formula  space group  functional  result  experimental value
Pb2FeMoO6  I4mm  r²SCAN+rVV10  density ρ 8.79 g/cc; E_hull (compound itself excluded from the hull) 43 meV atom⁻¹; cohesive energy Ec 5.14 eV/atom; density of states at the Fermi level 0.20 per eV per atom  -
ThP2S6  P4_2/m  r²SCAN+rVV10  average volume per atom 26.2 Å³/atom  -
SrNd2Se4  I-42d  PBE  average volume per atom 26.6 Å³/atom  -
ScSi2  Cmcm  r2SCAN  average volume per atom 16.8 Å³/atom  ScSi2 (P6/mmm): volume = 14.97 Å³/atom (diffraction)
Ce3Ga2B12  I4_1/amd  r2SCAN  density ρ 5.55 g/cc; E_hull (compound itself excluded from the hull) 14 meV atom⁻¹; cohesive energy Ec 6.01 eV/atom; density of states at the Fermi level 0.29 per eV per atom  -
Ba3N2  R-3m  rev-vdW-DF2  density ρ 5.09 g/cc; density of states at the Fermi level 0.588 per eV per atom  Ba3N2 (phase not stated): density = 4.783 g/cm³ (298 K)
LiMgTiOsO6  R3  r²SCAN+U  net magnetic moment μ 0.00 μB/atom  -
Cs2PdI2Br4  Cmmm  HSEsol  formation energy from the elements -1.05 eV/atom  -
alpha-Fe2O3  R-3c  a learned potential  energy of the lowest competing structure found in a search relative to this crystal (both relaxed with a machine-learning potential, not DFT) 21 meV atom⁻¹  -
PdO2  Pnnm  PBE  density ρ 7.09 g/cc; E_hull (compound itself excluded from the hull) 28 meV atom⁻¹; cohesive energy Ec 3.66 eV/atom  PdO2 (rutile, P42/mnm): density = 7.44 g/cm³ (powder, pycnometric)
CaMnO3  R-3  r2SCAN  formation energy from the elements -2.57 eV/atom  CaMnO3 (Pnma): formation enthalpy = -2.566 eV/atom (powder)
Cs2RbScBr6  Fm-3m  r2SCAN  average volume per atom 40.3 Å³/atom  -